Calculations on Li8PbO6 (R-3) with PBE+U yield a calculated band gap of 2.04 eV.
In the lab, AgInO2 (R-3m) shows a band gap of 1.92 eV (α, delafossite). Calculations on delafossite AgInO2 (R-3m) with PBE0@PBE yield a calculated band gap of 2.27 eV.
With r2SCAN, we obtain for Co3Ni2Si10 (R-3m) (-3% uniaxial strain along [1-100], other dimensions held) a calculated band gap of 0.00 eV.
Calculations on ordered Zr0.25Ti0.75N (P4/mmm, #123) with r2SCAN yield a calculated band gap of 0.00 eV.
Experiment gives LiTaO3 (R3c) a band gap of 4.8 eV. With r2SCAN, we obtain for ferroelectric LiTaO3 (R3c) (started as Cc) a calculated band gap of 4.17 eV.
Calculations on ReMoS3Se (P-6m2, #187) (biaxial ε∥ = +3%, (0001) plane) with WC yield a calculated band gap of 0.00 eV.
When unstrained SnO (P4/nmm) is measured, the band gap is 0.7 eV. With PBE+D3(BJ), we obtain for tin(II) oxide (Pmn21, #31) (+1% uniaxial strain parallel to [001]) a calculated band gap of 1.27 eV.
With HSE06, we obtain for NaCuSe (P4/nmm) a calculated band gap of 1.26 eV.
Calculations on TaBi2SbO8 (Pmmm, #47) with HSE06@PBE yield a calculated band gap of 1.99 eV.
Experiment gives unstrained GaP0.5As0.5 (alloy, F-43m) a band gap of 2.0 eV (300 K). Calculations on ordered GaP0.5As0.5 (Cm, #8) ((100)-plane biaxial strain: -3%, cell clamped out of plane) with HSE06@PBE yield a calculated band gap of 1.64 eV.
In the lab, TiO2 (Pbcn) shows a band gap of 3.18 eV (powder, nanostructure, valence-loss EELS and UV-VIS diffuse reflectance). With HSE06, we obtain for α-PbO2-type titanium(IV) oxide a calculated band gap of 4.25 eV.
When InTe (P63/mmc) is measured, the band gap is 2.1 eV (film, 1 layer, scanning tunnelling spectroscopy). Calculations on indium(II) telluride (P63/mmc, #194) with HSE06@PBE yield a calculated band gap of 0.70 eV.
With GW (G₀W₀@PBE), we obtain for BaLiP (P-6m2, #187) a calculated band gap of 1.24 eV.
With PBEsol, we obtain for PbMgS2 (R3m) (at 3 GPa) a calculated band gap of 1.03 eV.
Calculations on AuYO2 (P63/mmc, #194) with HSE06@PBE yield a calculated band gap of 3.53 eV.
Calculations on ordered Sr2.5Ca0.5Sn0.5Ge0.5O (Amm2, #38) with PBEsol yield a calculated band gap of 0.00 eV.
Calculations on Sn6CuAu2In3 (P-3m1, #164) (lattice fixed to that of Pd3Au2CuSn6) with PBE yield a calculated band gap of 0.00 eV.
With PBEsol, we obtain for CrTi2ZrC4 (C2/m, #12) (biaxial ε∥ = -0.5%, (001) plane) a calculated band gap of 0.00 eV.
In the lab, SnAu (B8_1, P63/mmc) at ambient pressure shows a band gap of 0 eV (a metal, no gap). Calculations on delta-SnAu (under 4 GPa pressure) with PBEsol yield a calculated band gap of 0.00 eV.
Experimentally, CuTe2Br (P21/c) has an optical gap of 1.2 eV (single crystal, 298 K, spectral reflectance). With PBE+D3(BJ), we obtain for CuTe2Br (P21/c, #14) a calculated band gap of 0.65 eV.
With HSE06@PBE, we obtain for In3P2As (P3m1, #156) a calculated band gap of 0.89 eV.
Calculations on VNbO5 (Cm, #8) (shear strain of +2.25% between the [010] and [100] directions) with PBE yield a calculated band gap of 1.74 eV.
Calculations on ordered CsSn0.5Ge0.5Cl3 (Pm, #6) with AM05 yield a calculated band gap of 3.23 eV.
With GW (G₀W₀@PBE), we obtain for ordered AlTe0.25Se0.25S0.5 (P3m1, #156) (under 6 GPa pressure) a calculated band gap of 0.80 eV.